Computed values

compound	symmetry	case	method	volume [Å³/atom]	observed
Ta2VW3 intermetallic	Cmmm, #65	-	SevenNet-0 (machine-learned potential)	16	-
stannic sulfide	I-42d, #122	-	PBE+D3(BJ)	26	-
CuIn intermetallic	Pm-3m, #221	-	PET-OMAD-S (machine-learned potential)	17	-
barium manganese chromium oxide Ba2MnCrO6	P4/mmm, #123	-	MACE-MPA-0 (machine-learned potential)	13	-
Be12Ta intermetallic	I4/mmm, #139	(100) plane strained biaxially by +4.5%	CHGNet 0.3.0 (machine-learned potential)	9	-
As4SeO	Pc, #7	under 4 GPa	r²SCAN+D3(BJ)	19	-
bismuth scandium oxide	R3c, #161	-	PET-OMat-S (machine-learned potential)	14	BiScO3 (C2): volume 13.73 Å³/atom (diffraction)
SrCaPI	Pmm2, #25	under 4.5 GPa	PBE+D3(BJ)	36	-
B2 AuCd	Pm-3m	+0.5% biaxial strain in the (110) plane	DFT-PBEsol	18	unstrained AuCd (Pm-3m): volume 18.30 Å³/atom (diffraction)
NaI	Fm-3m	-4.5% uniaxial strain along [111]	DFT-PBEsol	32	unstrained NaI (Fm-3m): volume 33.90 Å³/atom (diffraction)
indium gallium arsenide InGa3As4	P-4m2, #115	-	PET-MAD-S 1.6 (machine-learned potential)	24	-
B3 titanium(IV) carbide	-	-	DFT-PBEsol	13	TiC (Fm-3m): volume 10.13 Å³/atom (diffraction)